Computed values

According to r²SCAN+rVV10, orthorhombic caesium tungstate [Pnma] has a shear modulus G of 10 GPa and a Young's modulus E of 27 GPa.

According to r2SCAN, a rhombohedral Cd<sub>3</sub>Hf<sub>5</sub>O<sub>13</sub>(0001) slab [R-3] has a specific surface energy of 1.1 J m⁻².

According to HSEsol, rhombohedral thallium bismuth disulfide [R-3m] has a cell volume per atom of 26 Å3/atom. Experiment gives it a volume of 26.59 Å³/atom (295 K, diffraction).

According to r2SCAN, triclinic Ba<sub>7</sub>Sr<sub>6</sub>Hg(O<sub>2</sub>)<sub>14</sub> [P1] has an enthalpy of formation of -1.9 eV per atom.

At the r2SCAN level, an interstitial H atom in cubic TiCoRuGa [F-43m] shows an E<sub>b</sub> of one added H atom of -0.69 eV, a ΔV on adding one H atom of 4.7 Å3 and a net cell magnetic moment change ΔM for one added H atom of 0.69 Bohr magnetons.

At the r2SCAN level, hexagonal Nb<sub>3</sub>P<sub>2</sub>N<sub>2</sub> [P-6m2] shows a calculated density of 6.70 g/cm3, an energy above the lowest-energy combination of other phases of 206 meV per atom, a cohesive energy per atom of 5.99 eV per atom and a DOS(E<sub>F</sub>) of 0.28 per eV per atom.

At the r2SCAN level, the (110) surface of Zn16SiTe15 [I-43m] (remark: on the Zn4SiTe3 side of (110), C next to Si, H to Si and Zn) shows a r2SCAN dissociative adsorption energy of CH<sub>4</sub> (adjacent fragments) of -0.88 eV.

At the r2SCAN level, LaPtAs [P63/mmc] shows an enthalpy of formation of -1.5 eV per atom.

At the r2SCAN level, a monoclinic Cs<sub>2</sub>BaSiO<sub>4</sub>(001) slab [C2/m] shows a specific surface energy of 0.5 J m⁻².

According to r2SCAN, Zr4Co7Sn4 [R3m] has a calculated density of 8.62 g/cm3, an energy above the lowest-energy combination of other phases of 9 meV per atom, a cohesive energy per atom of 4.99 eV per atom and a DOS(E<sub>F</sub>) of 0.30 per eV per atom.

According to r2SCAN, Sn2Ta2O7 [C2/c] has a shear modulus G of 31 GPa and a Young's modulus E of 74 GPa.

According to r2SCAN, monoclinic YHfF<sub>7</sub> [P2<sub>1</sub>] has an optical dielectric constant calculated with r2SCAN of 2.19.

At the the study of doping limits (r²SCAN, against HSE06's band edges) level, orthorhombic Pr<sub>2</sub>SiO<sub>4</sub>Te [Pbcm] shows a p-type pinning energy relative to the VBM of -0.06 eV and an E<sub>C</sub> − E<sub>F</sub> at the n-type doping limit of 0.47 eV.

At the r2SCAN level, hexagonal Hf<sub>8</sub>Ti<sub>16</sub>TlC<sub>16</sub>S<sub>12</sub> [P-6m2] shows an enthalpy of formation of -1.2 eV per atom.

According to DD-RSH-CAM, tetragonal C<sub>2</sub>O<sub>5</sub>F<sub>2</sub> [P4<sub>1</sub>2<sub>1</sub>2] has a calculated energy band gap of 11.8 eV.

According to r2SCAN, monoclinic Ti<sub>9</sub>GeS<sub>16</sub> [C2/m] has a cell volume per atom of 19 Å3/atom.

At the HSE06 level, monoclinic NaReO<sub>3</sub> [P2<sub>1</sub>/m] shows a calculated direct gap E<sub>g</sub>^dir of 1.05 eV, a calculated density of 7.72 g/cm3 and an energy above the lowest-energy combination of other phases of 77 meV per atom.

According to r²SCAN (on a learned potential's structures, which DFT didn't relax again where its forces were small, with any size correction from that potential's own relaxations), rhombohedral Ba<sub>3</sub>W<sub>2</sub>O<sub>9</sub> [R-3c] (ion: Cu, by: interstitial, directions: 1) has a lowest energy barrier for long-range migration of interstitial Cu of 0.74 eV.

At the r2SCAN level, monoclinic IrPd<sub>14</sub>Ge<sub>5</sub>Te<sub>6</sub> [Cm] shows a calculated density of 9.25 g/cm3, an energy above the lowest-energy combination of other phases of 67 meV per atom, a cohesive energy per atom of 4.14 eV per atom and a DOS(E<sub>F</sub>) of 0.46 per eV per atom.

According to HSE06, orthorhombic zinc silicon diphosphide [Pca2<sub>1</sub>] has a calculated direct gap E<sub>g</sub>^dir of 2.18 eV, a calculated density of 3.38 g/cm3 and an energy above the lowest-energy combination of other phases of -144 meV per atom. As measured, ZnSiP2 (I-42d) has a density of 3.39 g/cm³ (X-ray). As measured, ZnSiP2 (chalcopyrite, I-42d) has a smallest direct gap of 2.96 eV (298 K, at Gamma).

At the r2SCAN level, a cubic Ta<sub>26</sub>C<sub>27</sub>(100) slab [Fm-3m] (slab: large) shows an E<sub>ads</sub>(F) from r2SCAN of -1.62 eV.

At the r2SCAN level, the (11-20) surface of Cs6Pd3C4 [R-3] shows an E<sub>vac</sub> − E<sub>VBM</sub> of 1.1 eV.

At the r2SCAN level, cubic BaVO<sub>3</sub> shows a calculated density of 6.43 g/cm3, an energy above the lowest-energy combination of other phases of 78 meV per atom and a cohesive energy per atom of 5.99 eV per atom.

At the r²SCAN+rVV10 level, BaSe2 [C2/c] shows a calculated density of 4.96 g/cm3, an energy above the lowest-energy combination of other phases of 11 meV per atom and a cohesive energy per atom of 4.18 eV per atom. In the lab, it shows a density of 4.94 g/cm³ (ThC2 type, X-ray diffraction).